{"compound": "BeCdZnSe3", "space_group": "P3m1", "method": "DFT (PBEsol)", "c13 [GPa]": 40.99, "c33 [GPa]": 129.1, "c44 [GPa]": 21.87, "Poisson's ratio (Voigt–Reuss–Hill average)": 0.321, "polycrystalline longitudinal sound velocity [km s⁻¹]": 4.273, "speed of sound (shear waves, polycrystal) [km s⁻¹]": 2.193}
{"compound": "LiCuBr2", "system": "sheet, +1% uniaxial strain in its plane, at right angles to a shortest lattice vector, other dimensions held", "method": "DFT (PBE)", "theoretical electronic band gap [eV]": 2.30}
{"compound": "NaMoO3", "space_group": "Pm-3m", "method": "PET-MAD-S 1.6 (machine-learned potential)", "polycrystalline longitudinal sound velocity [km s⁻¹]": 7.975, "speed of sound (shear waves, polycrystal) [km s⁻¹]": 4.412, "θ_D from elastic constants [K]": 647.6}
{"compound": "hcp Au", "space_group": "P63/mmc", "system": "+3.6% shear strain between [1-100] and [0001]", "method": "MACE-MPA-0 (machine-learned potential)", "strain energy [meV atom⁻¹]": 1.472, "shear stress τ [GPa]": 0.726}
{"compound": "ordered Sc0.6In0.4N", "space_group": "Immm", "method": "DFT (PBEsol)", "E_f [eV/atom]": -1.14}
{"compound": "GePb4C4Sn", "space_group": "Imm2", "method": "DFT (PBE)", "electronic density of states near the Fermi level (within about 0.2 eV) [states/eV per atom]": 0.152}
{"compound": "4H-SiC", "system": "+1% isotropic strain within the (11-20) plane", "method": "PBE0@PBE", "theoretical electronic band gap [eV]": 3.71, "measured": "unstrained SiC (4H, P63mc): band gap = 3.2 eV (298 K)"}
{"compound": "AlB3N4", "space_group": "P-4m2", "system": "-1.5% isotropic strain within the (110) plane", "method": "DFT (r2SCAN)", "strain perpendicular to the (110) plane [%]": 0.956}
{"compound": "elpasolite Cs2LiLaCl6", "method": "MACE-MPA-0+D3(BJ) (machine-learned potential)", "E_f [eV/atom]": -2.39}
{"compound": "CsRbPtCl6", "space_group": "F-43m", "method": "DFT (LDA)", "volume [Å3/atom]": 25.2}
{"compound": "cubic BaZrO3", "space_group": "Pm-3m", "system": "+2% uniaxial strain along [111]", "method": "MACE-MPA-0 (machine-learned potential)", "volume [Å3/atom]": 15.6, "measured": "unstrained BaZrO3 (Pm-3m): volume = 14.73 Å³/atom (diffraction)"}
{"compound": "Li3PS4", "space_group": "I-42m", "system": "under uniaxial strain of -2% in the [110] direction", "method": "HSE06@PBE", "theoretical electronic band gap [eV]": 3.99}
{"compound": "Mn2Fe3", "space_group": "Fmmm", "system": "+2.4% strain along [010], no Poisson relaxation", "method": "DFT (PBEsol)", "electronic density of states near the Fermi level (within about 0.2 eV) [states/eV per atom]": 1.325, "spin polarization ratio near the Fermi energy [%]": 50.34, "highest spin moment of any atom [μ_B]": 2.275, "strain energy [meV atom⁻¹]": 7.397, "σ (uniaxial, tension positive) [GPa]": 8.875}
{"compound": "Sn2Ge3Se2Te3", "space_group": "Cm", "system": "-1.5% isotropic strain within the (001) plane", "method": "PET-OMAD-S (machine-learned potential)", "volume [Å3/atom]": 26.0}
{"compound": "MgBi2TiO6", "space_group": "R-3", "system": "-1.5% isotropic strain within the (0001) plane", "method": "vdW-DF", "strain energy [meV atom⁻¹]": 4.767, "mean biaxial stress (tension positive) [GPa]": -4.000}
{"compound": "Li8HfO6", "space_group": "R-3", "system": "external pressure of 2.5 GPa", "method": "DFT (PBEsol)", "harmonic average of the effective mass of holes over crystal directions [mₑ]": 1.265}